At the PBEsol+D3 level, ordered Cd0.25Hg0.25Zn0.5S in P3m1, no. 156 (+3% biaxial strain in the (0001) plane) shows a CBM effective mass of 0.10 m_e.

According to DFT (LDA), V2Zr3S2Se8 in P3m1, no. 156 (remark: doubtful: it includes the strain energy of another functional's geometry) has an E_form of -1.09 eV/atom.

At the revPBE level, NiNbSi in F-43m, no. 216 (at 6 GPa) shows a volume per atom of 14.9 Å³ per atom.

According to DFT (r2SCAN), ScInO3 in C2/m, no. 12 has a crystallographic density D_x of 5.425 g/cm3, a mean NN distance of 2.057 Å, an a of 12.00 Å, a lattice parameter b of 3.226 Å, a lattice constant c of 6.844 Å and a β angle of the conventional unit cell of 106.2 degrees.

According to r2SCAN+D4, cubic potassium bismuthide (on the lattice of Rb3Bi) has a computed minimum direct band gap of 0.341 eV.

At the DFT (PBEsol) level, anatase hafnium oxide shows a volume per atom of 13.6 Å³ per atom. In experiments on HfO2 (P21/c), the volume is 11.53 Å³/atom (diffraction).

According to DFT (PBEsol), silica (SiO2) in C2/m, no. 12 has a minimum distance from Si to any other atom of 1.594 Å.

According to GFN1-xTB (tight binding), ordered Sn0.1Si0.4Ge0.5 in R3m, no. 160 (+2% biaxial strain in the (11-20) plane) (remark: doubtful: the k-mesh, or the interpolation on it, may be too coarse) has a N(E) within ~0.2 eV of E_F of 0.072 states/eV per atom.

According to SevenNet-l3i5 (machine-learned potential), PbSc2ZnO6 in P-6m2, no. 187 has a volume per atom of 13.0 Å³ per atom.

At the DFT (PBEsol) level, strontium titanate (SrTiO3) in P4mm, no. 99 (remark: doubtful) shows a refractive index difference n_e − n_o of -0.029. Experiment gives SrTiO3 (phase not stated) a size of the birefringence of 0.001 (single crystal, 99% 18O-substituted, ferroelectric, approximate low-temperature maximum, zero field, rotating analyzer).

According to GW (G0W0@PBE), Mg3ZnO4 in Cmmm (-2.4% uniaxial strain along [010], other dimensions held) has a computed minimum direct band gap of 5.547 eV.

At the DFT (PBEsol) level, Al5GaP6 in Pm, no. 6 shows an average distance from the P site to its 4 nearest neighbors of 2.367 Å.

According to PBE+D3(BJ), ordered Cd0.25Zn0.75S0.5Te0.5 in Cmm2, no. 35 (P2 order) has an E − E(Cmm2 ordering) of 0.000 meV/atom.

According to CHGNet 0.3.0 (machine-learned potential), ordered Ga0.5Al0.5N in P3m1, no. 156 (-1% biaxial strain in the (0001) plane) has an energy relative to the unstrained structure of 2.311 meV/atom and a mean in-plane stress σ_∥ (positive = tensile) of -3.408 GPa.

At the DFT (r2SCAN) level, Cu3Se2 in Cmm2 (-1.2% biaxial strain in the (001) plane) shows a N(E) within ~0.2 eV of E_F of 0.830 states/eV per atom, an energy relative to the unstrained structure of 1.113 meV/atom and a mean in-plane stress σ_∥ (positive = tensile) of -0.862 GPa.

According to DFT (PBEsol), CuGdLaO4 in Cmcm, no. 63 has a N(E) within ~0.4 eV of E_F of 0.162 states/eV per atom, a degree of spin polarisation around E_F of 18.84 %, a max. atomic spin moment m_s of 6.764 μ_B and an E − E(I4mm ordering) of 3.962 meV/atom.

According to HSE06@PBE, InGaAl2O6 in Cm (+1.5% biaxial strain in the (100) plane) has a computed bandgap of 4.45 eV.

According to DFT (PBEsol), Pb3S2Se in P-3m1 has an a of 4.215 Å, a lattice constant c of 10.32 Å, a crystallographic density D_x of 7.999 g/cm3 and a mean NN distance of 2.967 Å.

According to DFT (PBEsol), FeSi-type RuSi in P213 (at 3 GPa) has a lowest zone-center optical phonon frequency (negative if imaginary) of 165.9 cm^-1.

At the DFT (r2SCAN) level, NbVSe4 in P21/c, no. 14 (spins ferromagnetic) shows a N(E) within ~0.4 eV of E_F of 0.401 states/eV per atom, a degree of spin polarisation around E_F of 60.79 % and a max. atomic spin moment m_s of 1.653 μ_B.

At the DFT (r2SCAN) level, ordered In0.5Ga0.5P0.75As0.25 in R3m, no. 160 (+3% uniaxial strain along [0001], other dimensions held) shows a computed bandgap of 0.36 eV.

At the hybrid DFT (HSE06) level, In2AlAs2Sb in I-4m2 shows a computed minimum direct band gap of 0.570 eV.

According to DFT (PBEsol), NbTiO4 in P-4m2, no. 115 (on the lattice of ScNbO4) has a mean NN distance of 1.965 Å and an average distance from the Ti site to its 4 nearest neighbors of 1.969 Å.

According to DFT (r2SCAN), rock-salt scandium monosulfide in Fm-3m, no. 225 (+2% biaxial strain in the (001) plane) has a N(E) within ~0.2 eV of E_F of 0.545 states/eV per atom, a mean carrier speed at the Fermi energy of 7.076 10⁵ m/s, an energy relative to the unstrained structure of 10.71 meV/atom and a mean in-plane stress σ_∥ (positive = tensile) of 4.807 GPa.